Computed values

crystal	symmetry	case	theory	remark	result	measured
FePt2Ag intermetallic	#123	-	N12	-	DOS within ~0.2 eV of EF 0.669 states/eV per atom; average electron speed at the Fermi level 4.985 10⁵ m/s; DOS spin polarization near EF -35.94 %; maximum site-projected spin moment 2.792 Bohr magnetons; magnetocrystalline anisotropy per atom (positive favours an easy axis over an easy plane) 0.765 meV/atom; E_MCA/V (easy axis positive) 8.345 MJ/m³	-
Ti4CoHg intermetallic	#123	-	MACE-MPA-0 (machine-learned potential)	-	G_Hill 48.77 GPa; polycrystalline Young's modulus (Hill) 129.8 GPa; elastic constant C11 222.4 GPa; elastic constant C12 82.08 GPa; elastic constant C13 103.6 GPa; elastic constant C33 144.5 GPa	-
titanium tungsten tantalum silicide TiW2TaSi4	#25	-	PET-OMAD-S (machine-learned potential)	-	K0 193 GPa	-
calcium silver gold arsenide Ca2AgAuAs2	#187	-	MACE-MPA-0 (machine-learned potential)	-	formation energy -0.80 eV/atom	-
lead titanium oxide Pb2TiO4	#139	-	TM	-	calculated band-gap energy 1.40 eV	-
Ca4MgCdP2As2	Cm	+1% biaxial strain in the (001) plane	HSE	-	largest P–ligand distance in the first coordination shell 2.973 angstrom; strain component in the direction normal to (001) -0.877 %	-
dysprosium copper silicide DyCu2Si2	#139	+1% [001] uniaxial strain	GGA-PBEsol	-	magnetic moment 0.94 μB per atom	-
VWS3Se	#156	-	rVV10	-	formation energy -0.83 eV/atom	-
indium(II) selenide (InSe)	#12	[100] axis strained by +2%, remaining dimensions unchanged	HSE06+D3	-	mean nearest-neighbor separation 2.671 angstrom; minimum first-shell distance around Se 2.671 angstrom; largest Se–ligand distance in the first coordination shell 2.689 angstrom	-
LuV2 intermetallic	#191	-	HSE	-	cell volume per atom 17.7 A^3/atom	-
TiNiZn5 intermetallic	#123	(001) biaxial strain, ε = +1.6%	GGA-PBEsol	doubtful	strain energy per atom 1.522 meV/atom	-
Mo4GeC2P	#187	-	SCAN+rVV10	-	formation energy -0.11 eV/atom	-
La2Sc4As2S	#8	(001) biaxial strain, ε = -0.8%	r²SCAN	-	largest Sc–ligand distance in the first coordination shell 3.039 angstrom; strain component in the direction normal to (001) 0.696 %	-
CaPb2O5	P-1	-	SCAN	-	50th-percentile optical transition energy 4.713 eV	-
VRu5ZrN7	R3m	-	MACE-MPA-0 (machine-learned potential)	without LO-TO splitting	highest Γ-point phonon frequency 473 cm^-1	-
A15 V3Au	-	-0.5% [001] uniaxial strain	MS-PBEl	-	cell volume per atom 14.1 A^3/atom	unstrained V3Au (Pm-3m): volume 15.57 Å³/atom (diffraction)
ordered Ti5Ta0.5Nb0.5	#12	-	HSE	-	cell volume per atom 17.4 A^3/atom	-
Ta3RhFe2Al3 intermetallic	#189	-	LDA+SOC	doubtful: the average over energy may be far from the value at the Fermi level itself, and can even change the other way	DOS within ~0.2 eV of EF 0.678 states/eV per atom	-
ordered HfIrCoIn0.5Ga0.5	#115	-	r²SCAN	-	cell volume per atom 15.5 A^3/atom	-
Pt3Ni5Ge3Si5	#8	-	HSE	-	formation energy -0.55 eV/atom	-
Zr3Ru	Pm-3n	-	HSE	doubtful: it includes the strain energy of another functional's geometry	formation energy -0.13 eV/atom	-
LaAsO3	#160	keeping the LuAsO3 lattice	r²SCAN	-	elastic constant C11 154.8 GPa; elastic constant C12 276.3 GPa; elastic constant C13 120.7 GPa; elastic constant C33 7.37 GPa; elastic constant C44 -14.16 GPa	-
lutetium indium sulfide LuInS3	#36	-	r2SCAN+D3(BJ)	-	electron band mass 0.42 m0	-
Bi2SbTe3	#164	-1.5% [0001] uniaxial strain	r2SCAN+D3(BJ)	-	strain energy per atom 0.651 meV/atom; uniaxial normal stress (compression negative) -0.410 GPa	-
Al6N5As	R3	+0.5% biaxial strain in the (0001) plane	DD-RSH-CAM	-	calculated band-gap energy 3.43 eV	-
ordered Ba0.5Sr0.5O2	#12	at p = 16 GPa	GW (G0W0@HSE06)	-	calculated band-gap energy 4.99 eV	-
wolframite InTaO4	P2/c	-3% uniaxial strain along [100]	LAK	-	cell volume per atom 12.3 A^3/atom	unstrained InTaO4 (P2/c): volume 11.98 Å³/atom (diffraction)
SiGe	Pmma	-	HSE	-	calculated band-gap energy 0.95 eV	Si0.5Ge0.5 (alloy, amorphous): optical gap 1.43 eV (film, hydrogenated a-Si,Ge:H, about 50 at.% Ge, magnetron sputtered, Tauc plot)
HfCuIn intermetallic	#189	-	HSE	-	DOS within ~0.2 eV of EF 0.224 states/eV per atom	-
barium zinc antimonide BaZnSb2	#129	-	r2SCAN+rVV10	doubtful: it includes the strain energy of another functional's geometry	formation energy -0.74 eV/atom	-
CuAlC4N4	#215	-	MACE-MPA-0 (machine-learned potential)	-	cell volume per atom 20.2 A^3/atom	-
europium nickel tin germanide EuNiSnGe2	#107	-	GGA-PBEsol	-	mass per unit volume 8.007 g/cc; mean nearest-neighbor separation 2.555 angstrom; a 4.436 angstrom; cell parameter along the c axis 10.01 angstrom; mean bond length between the Eu site and its 17 nearest neighbours 3.366 angstrom	-